Computed values

crystal  space group  system  theory  remark  result  measured
monoclinic AlNbO4  C2/m  -  DFT (r2SCAN)  -  volume 11.8 Å³/atom  -
Pd5P  C2/m  -  DFT (r2SCAN)  -  net magnetic moment 0.00 μB/atom  -
AuInTe₂  I4̄2m  -  r2SCAN+rVV10  -  bulk modulus 23 GPa  -
BrNa  P6₃/mmc  -  DFT (r2SCAN)  -  bulk modulus 17 GPa  BrNa (rocksalt, Fm-3m): bulk modulus 19.9 GPa (293 K)
Cd₂MgTe₄Zn  I4̄  -  r2SCAN+rVV10  -  density 5.26 g/cm³; energy above competing phases 8 meV/atom; cohesive energy 2.66 eV/atom  -
Au₃Pd₇  C2/m  (510) facet  DFT (r2SCAN)  -  work function 5.30 eV  -
NPtTi₃  Pm3̄m  -  DFT (r2SCAN)  -  formation energy -1.34 eV/atom  -
Ag₃Al₈Ca₃  Immm  -  DFT (r2SCAN)  -  bulk modulus 68 GPa  -
Sr2BN2F  Pnma  -  r2SCAN+rVV10  -  density 3.99 g/cm³; energy above competing phases -16 meV/atom; cohesive energy 5.53 eV/atom  Sr2BN2F (orthorhombic): density 3.933 g/cm³ (X-ray density)
GeSiTi  C2/c  (010) facet  DFT (r2SCAN)  -  work function 4.61 eV  -
NbRhSn  F-43m  -  the relaxation of a second structure type (r2SCAN)  -  calculated change of the functional's gap to the PbFCl-type form -0.88 eV; change of volume to the PbFCl-type form -7.6 %  -
ordered Zr₀.₅Ti₀.₅Si  Pmn2₁  -  DFT (r2SCAN)  -  volume 16.2 Å³/atom  -
CsF₃OV  Pbam  -  DFT (r2SCAN)  -  density 4.14 g/cm³; energy above competing phases 0 meV/atom; cohesive energy 4.90 eV/atom  -
I₃MgRb  P6₃/mmc  (202̄1) facet  r2SCAN+rVV10  -  surface energy 0.18 J/m2  -
Al2Te2Se  Imm2  -  AFQMC on the volume (with the RPA's size correction)  -  bulk modulus by AFQMC 27.6 GPa; volume by AFQMC 29.64 Å³ per atom; correction by AFQMC to the volume -3.3 %  -
AgAlO2  P63/mmc  -  DFT (r2SCAN)  -  net magnetic moment 0.00 μB/atom  -
Cd₂P₂Ra  P3̄m1  -  r2SCAN+rVV10  -  density 6.45 g/cm³; energy above competing phases -83 meV/atom; cohesive energy 2.97 eV/atom  -
Zr2S3  C2/m  -  DFT (r2SCAN)  -  bulk modulus 84 GPa  -
C₄MoTi₄  I4/m  -  DFT (r2SCAN)  -  bulk modulus 230 GPa  -
Hf₂N₄Zr  Cmcm  -  DFT (r2SCAN)  -  shear modulus 139 GPa; Young's modulus 351 GPa  -
Cl₂GeHo₂  P3̄m1  -  r2SCAN+rVV10  -  volume 25.6 Å³/atom  -
S₂SeY₂  Immm  (011) facet  DFT (r2SCAN)  -  surface energy 0.44 J/m2  -
Y3Ir  Pnma  -  DFT (r2SCAN)  -  calculated band gap 0.00 eV  band gap 0 eV (metallic, no gap)
FeO₅SbSr  C2/c  (011) facet  r2SCAN+U  perhaps lowered by a distortion  surface energy 1.28 J/m2  -
BaF₅Sb  Pbcm  -  DFT (r2SCAN)  -  formation energy -3.27 eV/atom  -
h-Al₂Ti  -  -  DFT (r2SCAN)  -  net magnetic moment 0.00 μB/atom  -
HfTe  Pnma  -  DFT (r2SCAN)  -  density 10.58 g/cm³; energy above competing phases 57 meV/atom; states at Fermi level 0.33 per eV per atom  -
Al₂YZn₁₀  Fmmm  -  DFT (r2SCAN)  -  net magnetic moment 0.00 μB/atom  -
CaMn6Sn6  P6/mmm  -  DFT (r2SCAN)  -  net magnetic moment 0.00 μB/atom  -
Bi2Sn2Te2S3  P-3m1  -  r2SCAN+rVV10  -  shear modulus 22 GPa; Young's modulus 55 GPa  -
ullmannite-type PdSbTe  -  -  DFT-PBEsol  -  net magnetic moment 0.00 μB/atom  -
Ge₂La₃Ni₂  Pbcm  spin-unpolarized  DFT (r2SCAN)  -  formation energy -0.68 eV/atom  -